Simulation summary

Ba2PbSnO6 (space group Fm-3m) by MACE-MPA-0 (machine-learned potential) => longitudinal wave speed c_L in a polycrystal 5.306 km s⁻¹, speed of sound (shear waves, polycrystal) 3.006 km s⁻¹, elastic-constant Debye temperature T_D 399.0 K
δ-niobium(III) nitride by PET-OMAD-S (machine-learned potential) => longitudinal wave speed c_L in a polycrystal 8.244 km s⁻¹, speed of sound (shear waves, polycrystal) 4.446 km s⁻¹, elastic-constant Debye temperature T_D 674.8 K; vs experiment: Debye temperature = 363 K (calorimetric, heat capacity); NbN (hexagonal epsilon-NbN, P63/mmc): longitudinal speed of sound = 8.77 km/s (ceramic, 300 K, ultrasonic interferometry), transverse speed of sound = 4.91 km/s (ceramic, 300 K, ultrasonic interferometry)